| Compound | Symmetry | System | Functional | Mean atomic volume [Å³/atom] | experiment |
|---|---|---|---|---|---|
| KIBr6 | P-1 | - | PBEsol | 36.1 | - |
| Cd8Se3Te5 | P3m1 | - | Stillinger-Weber (force field) | 31.5 | - |
| BeP2 | P2_1/c | (010) plane strained biaxially by +1% | HSE06 | 16.3 | - |
| Lu6WO12 | R-3 | - | HSE06 | 13.0 | - |
| In2HfBr5I | I4mm | - | rev-vdW-DF2 | 33.7 | - |
| Ag7In | Fm-3m | - | HSE06 | 18.2 | - |
| Fe4PtMn4 | I4/mmm | - | r2SCAN | 14.0 | - |
| L12 TiIr3 | Pm-3m | at 6 GPa | PBEsol | 13.8 | TiIr3 (Pm-3m) at ambient pressure: volume = 14.36 Å³/atom (diffraction) |
| Ca2PbBiO6 | R3 | - | PBEsol | 14.5 | - |
| Pt2HgSn4 | R-3m | - | OFR2 | 23.0 | - |
| MoCo3Si4 | R3 | - | PBEsol | 11.7 | - |
| La2FeRu2Ni | C2/m | - | MACE-MPA-0 (machine-learned potential) | 18.2 | - |
| C18H16N2O4 | P-1 | at 1.5 GPa | rVV10 | 8.6 | C18H16N2O4 (P-1) at ambient pressure: volume = 9.92 Å³/atom (293 K, diffraction) |
| FeSi | F-43m | - | PBEsol | 16.6 | - |
| C7H8O2Te | P-1 | +1.5% [010] uniaxial strain | rVV10 | 10.7 | - |
| C3H12BN | R3m | at 3 gigapascals | rVV10 | 6.6 | - |
| LiNbO3 | R3m | - | PBEsol | 12.3 | LiNbO3 (R3c): volume = 10.62 Å³/atom (300 K, diffraction) |
| CdHgSeTe | P3m1 | - | BEEF-vdW | 34.5 | - |
| MoCuAl2 | P4/mmm | -1.2% biaxial strain in the (100) plane | PET-MAD-S 1.6 (machine-learned potential) | 13.6 | - |
| MoAs | Cmcm | - | PBEsol | 15.5 | - |
| vacancy-ordered double perovskite Rb2PtCl6 | Fm-3m | +1% biaxial strain in the (001) plane | r2SCAN+D3(BJ)-ATM | 27.1 | unstrained Rb2PtCl6 (Fm-3m): volume = 26.81 Å³/atom (diffraction) |
| NaAgTa2N4 | C2 | ordered C2 structure | HSE06 | 15.3 | - |
| Nb8Sn3AuC4 | Imm2 | at 6 gigapascals | PET-OMAD-S (machine-learned potential) | 14.8 | - |
| WCrNi | Imma | (010) plane strained biaxially by +2% | r2SCAN | 12.6 | - |
| Hg4ZnSeTe4 | R3m | +1% [0001] uniaxial strain | Stillinger-Weber (force field) | 31.5 | - |
| Mg3Lu4Al | P4/mmm | (001) plane strained biaxially by +2.4% | PET-OMat-S (machine-learned potential) | 25.2 | - |
| ordered Sr0.5Ca0.5Bi3 | Amm2 | - | MACE-MPA-0 (machine-learned potential) | 32.2 | - |
| HfRh4Ag2Si | P4/mmm | - | MACE-MPA-0 (machine-learned potential) | 15.3 | - |
| fergusonite LuTaO4 | C2/c | - | r2SCAN | 11.9 | LuTaO4 (P2/c): volume = 11.92 Å³/atom (diffraction) |
| La3Au2Sn4 | C2/m | - | HSE06 | 27.9 | - |
| La2Pd3Au4 | Fmmm | - | r2SCAN | 20.0 | - |
| YSc2ZnN | P4/mmm | - | MACE-MPA-0 (machine-learned potential) | 18.5 | - |